When the (11$\bar{2}$0) surface plane of rhombohedral Ge$_3$C (space group R3m, rhombohedral) (3.7 Å film) is calculated with PBE, the calculated E$_g$^dir is 0.704 eV.
When rhombohedral ordered Na$_{0.5}$Li$_{0.5}$NbO$_3$ (space group R3, rhombohedral) is calculated with MACE-MPA-0 (machine-learned potential), the Voigt–Reuss–Hill shear modulus is 32.56 GPa, the isotropic Young's modulus in the Voigt–Reuss–Hill (VRH) scheme is 84.29 GPa, the elastic stiffness c11 is 172.5 GPa, the elastic stiffness c12 is 76.34 GPa, the elastic stiffness c13 is 19.58 GPa and the elastic stiffness c33 is 92.05 GPa.
When orthorhombic W$_5$Mo (space group Cmmm, orthorhombic) is calculated with PBE, the enthalpy of formation is 0.00 eV/atom.
When monoclinic hafnium germanate (space group Pc, monoclinic) is calculated with PBE, the atomic volume is 10.7 A^3/atom. In the lab, HfGeO4 (I41/a) shows a volume of 10.34 Å³/atom (diffraction).
We ran rVV10 on a (010) film of TiVS2 (about 12 Å thick (on the ordered crystal's own axes), with Zr for the outermost Ti) and found that its calculated band gap E$_g$ is 0.00 eV.
When the (110) surface of Cs2TiCl4Br2 (space group Imm2) (18.0 Å film) is calculated with PBE, the E$_{vac}$ − E$_{VBM}$ is 6.07 eV.
We ran r²SCAN on hexagonal ordered Sc$_{0.625}$Al$_{0.375}$N (space group P$\bar{6}$m2, hexagonal) and found that its calculated largest energy gap near the Fermi level is 1.684 eV and its calculated highest occupied to lowest unoccupied eigenvalue gap is 1.684 eV.
When monoclinic Ti$_4$NbN$_5$ (space group C2/m, monoclinic) is calculated with r²SCAN, the cell parameter a is 10.04 Å, the b-axis length is 3.017 Å and the length of lattice vector c is 7.423 Å.